Computed values

Formula  Symmetry  Case  measured  Method  Result
TiSiSb  P4/nmm  -  -  r²SCAN  D_calc 6.105 g cm⁻³; nearest-neighbor distance averaged over all atoms 2.685 Å; a-axis length 3.623 Å; length of lattice vector c 8.195 Å; average of the 9 shortest interatomic distances from the Ti site 2.784 Å
orthorhombic AgTlSe  Pnma, #62  -  density 8.93 g/cm³ (TiNiSi type, X-ray diffraction), a = 7.476, b = 4.638, c = 8.69 Å (diffraction, on the paper's own axes)  r²SCAN  D_calc 8.742 g cm⁻³; nearest-neighbor distance averaged over all atoms 2.863 Å; a-axis length 8.427 Å; unit-cell parameter b 4.669 Å; length of lattice vector c 7.555 Å; average of the 4 shortest interatomic distances from the Se site 2.778 Å
Sn2Ge5Pb  R3m  -  -  GGA-PBEsol  D_calc 5.999 g cm⁻³; nearest-neighbor distance averaged over all atoms 2.564 Å; a-axis length 4.270 Å; length of lattice vector c 42.48 Å; average of the 4 shortest interatomic distances from the Pb site 2.723 Å
IrSnS  P21/c  -  -  r²SCAN  D_calc 10.06 g cm⁻³; nearest-neighbor distance averaged over all atoms 2.439 Å; a-axis length 6.259 Å; unit-cell parameter b 6.200 Å; length of lattice vector c 6.274 Å; cell angle beta (conventional cell) 111.5 deg
tetragonal Rb2Cd2F4BrCl  I4mm, #107  -  -  r²SCAN  D_calc 4.123 g cm⁻³; nearest-neighbor distance averaged over all atoms 2.403 Å; a-axis length 6.005 Å; length of lattice vector c 13.11 Å; mean shortest distance from Cl to any other atom 2.486 Å; mean shortest distance from Br to any other atom 2.584 Å
Fr2PI3Br2  Cm  -  -  HSE  D_calc 4.339 g cm⁻³; nearest-neighbor distance averaged over all atoms 2.934 Å; a-axis length 10.55 Å; unit-cell parameter b 11.97 Å; length of lattice vector c 8.087 Å; cell angle beta (conventional cell) 130.3 deg
B2 PdIn  -  +1.6% uniaxial deformation along [110]  -  r²SCAN  D_calc 10.49 g cm⁻³; nearest-neighbor distance averaged over all atoms 2.817 Å; shortest bond length from In to its first coordination sphere 2.817 Å; longest In bond length in the first coordination shell 2.850 Å; average strain perpendicular to the loading direction -0.567 %
orthorhombic TiTa2C2  Immm, #71  -  -  r²SCAN  D_calc 11.32 g cm⁻³; nearest-neighbor distance averaged over all atoms 2.154 Å; a-axis length 3.134 Å; unit-cell parameter b 4.359 Å; length of lattice vector c 9.314 Å; average of the 4 shortest interatomic distances from the Ti site 2.188 Å
orthorhombic titanium disulfide  Pbcn, #60  -  TiS2 (P-3m1): density 3.22 g/cm³ (293 K)  HSE  D_calc 3.264 g cm⁻³; nearest-neighbor distance averaged over all atoms 2.316 Å; a-axis length 5.452 Å; unit-cell parameter b 6.984 Å; length of lattice vector c 5.986 Å; average of the 3 shortest interatomic distances from the S site 2.424 Å
tetragonal Ba2Au  I4/mmm, #139  -  -  r²SCAN  D_calc 6.229 g cm⁻³; nearest-neighbor distance averaged over all atoms 3.429 Å; a-axis length 4.061 Å; length of lattice vector c 15.24 Å; average of the 8 shortest interatomic distances from the Au site 3.429 Å
hexagonal YAgGa  P-6m2, #187  -  -  r²SCAN  D_calc 7.013 g cm⁻³; nearest-neighbor distance averaged over all atoms 2.796 Å; a-axis length 4.564 Å; length of lattice vector c 6.994 Å; average of the 3 shortest interatomic distances from the Ga site 2.650 Å
CaZn2GaAl  Imm2  -  -  r²SCAN  D_calc 4.719 g cm⁻³; nearest-neighbor distance averaged over all atoms 2.649 Å; a-axis length 4.089 Å; unit-cell parameter b 4.101 Å; length of lattice vector c 11.23 Å; average of the 16 shortest interatomic distances from the Ca site 3.312 Å